First-principles data

Formula  Symmetry  Case  Method  Remark  Highest Γ-point phonon frequency [1/cm]  experimental value
Ir3Hf2Sc  P4/mmm, tetragonal  -  DFT-HSE06  without LO-TO splitting  278  -
rock-salt ZnS  -  -  PET-MAD-S 1.6 (machine-learned potential)  without LO-TO splitting  101  ZnS (F-43m): highest zone-centre phonon = 277 cm⁻¹ (Raman scattering at room temperature)
YLiTe2  R-3m, rhombohedral  -  PET-OMAD-S (machine-learned potential)  without LO-TO splitting  228  -
Mg2RbKAs2  P4mm, tetragonal  -  DFT-PBEsol  without LO-TO splitting  292  -
ScInZr2C4  Cmmm  -  DFT-HSE06  without LO-TO splitting  646  -
MgRh2Ca2  Immm, orthorhombic  -  DFT-PBEsol  without LO-TO splitting  309  -
Ru2CaP2  I4/mmm, tetragonal  -  DFT-r2SCAN  without LO-TO splitting  381  -
NbZrN2  Pmmn, orthorhombic  -  PET-MAD-S 1.6 (machine-learned potential)  without LO-TO splitting  520  -
Au3NbTa  Cmcm, orthorhombic  -  PET-OMAD-S (machine-learned potential)  without LO-TO splitting  191  -
ordered Ge0.25Si0.75  P2/m, monoclinic  under biaxial strain of -1% in the (010) plane  DFT-PBEsol  without LO-TO splitting  503  Ge0.25Si0.75 (diamond-type random alloy, Fd-3m): highest zone-centre phonon = 502 cm⁻¹ (film, 300 K, Raman scattering)
Co4N  Pm-3m, cubic  under biaxial strain of -3% in the (111) plane  DFT-PBEsol  without LO-TO splitting  696  -
LaLuO3  P3m1  -  DFT-PBEsol  without LO-TO splitting  516  -
HgMg5O6  Amm2, orthorhombic  -  DFT-r2SCAN  without LO-TO splitting  652  -
PbSiCSn  P3m1  -  DFT-HSE06  without LO-TO splitting  828  -
ZnNi2Sc2  Immm, orthorhombic  -  MACE-MPA-0 (machine-learned potential)  without LO-TO splitting  243  -
TlKRb2Br4  P2/m, monoclinic  -  DFT-PBEsol  without LO-TO splitting  117  -